Simulation summary

According to DFT (PBEsol), monoclinic Co$_4$Fe (space group C2/m, No. 12) has a net magnetic moment of 1.78 μB per atom. Experiment gives Fe0.2Co0.8 (alloy) a saturation moment per atom of 1.95 μB. At the SCAN level, tetragonal BaIrO$_4$Sr (space group I4mm, No. 107) (remark: doubtful) shows a density of states within about 0.4 eV of the Fermi level of 0.371 states/eV per atom, a spin polarisation near the Fermi level of -27.39 % and a largest spin moment on one atom of 0.448 μB. At the PW91 level, the (0001) surface plane of sapphire (aluminium oxide) (6.6-Å-thick slab) (remark: doubtful: it includes the strain energy of another functional's geometry) shows a surface energy of 1.51 J/m². As measured, Al2O3 (R-3c) has a mean surface energy of 1 J/m² (from equilibrium with liquid nickel, sessile drop). According to r2SCAN+rVV10, an isolated sheet of trigonal MoSSe (space group P3m1, No. 156) (2-layer) has an electron affinity of 4.60 eV. According to DFT (PBEsol), the (100) surface plane of cubic PdSe$_2$ (palladium diselenide) (space group Pa-3, No. 205) (6.2-Å-thick slab) has a work function of 5.04 eV. In experiments on PdSe2 (puckered pentagonal layered, Pbca), the work function is 4.88 eV (film, 20 layers, Kelvin probe force microscopy). According to PBE+D3(BJ), Sb substituting for S (site 5 of 5) in trigonal Hf$_3$S$_5$Se (space group P3m1, No. 156) (1 of 20 replaced) (remark: doubtful: the moment doesn't fit the electron count, so bands are partly filled on this k-mesh) has a net spin moment of the cell of 0.556 μB and a largest spin moment on one atom of 0.129 μB. At the rev-vdW-DF2 level, a tetragonal AsLiMg(100) slab (space group P4/nmm, No. 129) (9.8-Å-thick slab) (remark: doubtful: it includes the strain energy of another functional's geometry) shows a surface energy of 1.00 J/m². At the LAK level, orthorhombic BaO$_6$PbTi$_2$ (space group Pmm2, No. 25) shows a theoretical band gap of 2.58 eV. According to DFT (PBEsol), the (0001) surface plane of hexagonal VGe$_2$ (vanadium digermanide) (space group P6$_2$22, No. 180) (10.9-Å-thick slab) has a mean distance to the nearest neighbour of 2.532 Å, a distance between the film's outermost nuclei of 9.015 Å and a shortest distance between two atoms of 2.477 Å. According to DFT (r2SCAN), monoclinic Ge$_2$N$_8$Si$_3$Sn (space group Pm, No. 6) has a mean distance from Ge to its 4 nearest neighbours of 1.844 Å and a mean distance from Si to its 4 nearest neighbours of 1.760 Å. According to HSE06@PBE, rhombohedral YAlO$_3$ (yttrium monoaluminate) (space group R3, No. 146) has a theoretical widest gap near the Fermi level of 5.872 eV and a theoretical gap between filled and empty levels of 5.872 eV. According to DFT (PBEsol), monoclinic Al$_2$B$_2$NP$_3$ (space group Pm, No. 6) has a density of 2.804 g/cm³, a mean distance to the nearest neighbour of 1.882 Å, a lattice constant a of 5.441 Å, a lattice constant b of 3.302 Å, a lattice constant c of 6.016 Å and a β of the conventional cell of 90.26 °. According to DFT (LDA), Pb substituting for In (site 2 of 4) in trigonal AlGa$_3$In$_4$N$_8$ (space group P3m1, No. 156) (1 of 12 replaced) (remark: doubtful: it includes the strain energy of another functional's geometry) has a substitution energy of 1.91 eV. According to PET-OMat-S (machine-learned potential), triclinic Mg$_3$N$_8$Si$_4$Zn (space group P1, No. 1) has a shear modulus (Hill average) of 108.7 GPa, a Young's modulus (Hill average) of 269.2 GPa, a highest zone-centre vibration of the computed cell of 928.9 cm⁻¹, an energy of mixing from MgSiN2 and ZnSiN2 in the Pna21 structure of -2.190 meV/atom, a Poisson's ratio (Hill average) of 0.238 and a longitudinal speed of sound in a polycrystal of 9.517 km/s. According to vdW-DF-cx, orthorhombic LaNiC$_2$ (lanthanum nickel dicarbide) (space group Amm2, No. 38) (remark: doubtful: it includes the strain energy of another functional's geometry) has a formation energy of -0.29 eV per atom. At the DFT (PBEsol) level, a WC-type vanadium(III) nitride(11-20) slab (5.4-Å-thick slab) shows a density of states within about 0.2 eV of the Fermi level of 0.765 states/eV per atom. According to DFT (PBE), an orthorhombic CKO$_2$(010) slab (space group Pbam, No. 55) (16.6-Å-thick slab) has a surface energy of 1.38 J/m². At the r2SCAN+D4 level, a neutral Li interstitial in trigonal CdMgO$_3$Zn (space group P3m1, No. 156) (supercell size: 24 atoms) shows a theoretical widest gap near the Fermi level of 1.628 eV and a theoretical gap between filled and empty levels of 0.000 eV. At the DFT (PBEsol) level, the neutral Si vacancy (site 1 of 2) in monoclinic Ge$_3$N$_8$Si$_3$ (space group C2, No. 5) (supercell size: 28 atoms) (remark: doubtful) shows a largest spin moment on one atom of 0.489 μB. At the DFT (r2SCAN) level, Zr substituting for Y in elpasolite cesium sodium yttrium fluoride (space group Fm-3m, No. 225) (1 of 4 replaced) shows a net spin moment of the cell of 0.999 μB and a largest spin moment on one atom of 0.750 μB. At the DFT (PBE) level, orthorhombic O$_4$SeTeY$_4$ (space group Cmmm, No. 65) shows a bulk modulus of 81 GPa. According to SevenNet-l3i5 (machine-learned potential), trigonal C$_2$SiTi (space group P3m1, No. 156) has a volume of 11.9 Å³ per atom. At the DFT (PBE) level, orthorhombic tridymite (silicon(IV) oxide) (space group C222$_1$, No. 20) shows a lattice constant a of 5.033 Å, a lattice constant b of 8.902 Å, a lattice constant c of 8.379 Å, a density of 2.126 g/cm³, a mean distance to the nearest neighbour of 1.621 Å and a shortest distance between two atoms of 1.616 Å. As measured, SiO2 (C2221) has a = 5.034, b = 8.755, c = 8.212 Å (diffraction, on the paper's own axes) and a density of 2.26 g/cm³ (α-tridymite). At the DFT (PBEsol) level, the (10-10) surface plane of hexagonal Pd$_2$Si (dipalladium silicide) (space group P-62m, No. 189) (11.1-Å-thick slab) shows a work function of 4.77 eV. In the lab, Pd2Si (P-62m) shows a work function of 5.1 eV. According to DFT (LDA), monoclinic Be$_2$Cd$_3$Hg$_3$S$_{12}$Zn$_4$ (space group Cm, No. 8) has a hole mass (harmonic mean over directions) of 0.290 m_e. At the rSCAN level, Rb substituting for Cs in tetragonal caesium superoxide (1 of 8 replaced) (remark: doubtful: it includes the strain energy of another functional's geometry) shows a substitution energy of 0.06 eV. According to DFT (LDA), the (001) surface plane of cubic YP (yttrium(III) phosphide) (space group Fm-3m, No. 225) (11.2-Å-thick slab) has a density of states within about 0.2 eV of the Fermi level of 0.102 states/eV per atom. According to DFT (r2SCAN), the (110) surface of LaB6 (space group Pm-3m) (11.7 Å film) has a work function of 4.97 eV. In experiments on it, the work function is 2.5 eV (single crystal, (110) face). At the PBE+D3(BJ) level, an isolated sheet of trigonal LaScTe$_3$ (space group P3m1, No. 156) (1-layer-thick film) shows a mean distance to the nearest neighbour of 2.877 Å, a height between the outermost atoms of 7.425 Å and a lattice constant a of 4.551 Å. According to DFT (PBEsol), Ta2NbB2 (space group P4/mbm) has a theoretical band gap of 0.00 eV. At the DFT (PBEsol) level, O substituting for F in double perovskite AgCs$_2$F$_6$In (8.33% O doping) shows a net spin moment of the cell of 0.962 μB and a largest spin moment on one atom of 0.321 μB. At the BLYP level, a hexagonal Si$_2$TiW(010) slab (space group P-6m2, No. 187) (7.4-Å-thick slab) (remark: doubtful: it includes the strain energy of another functional's geometry) shows a surface energy of 1.39 J/m².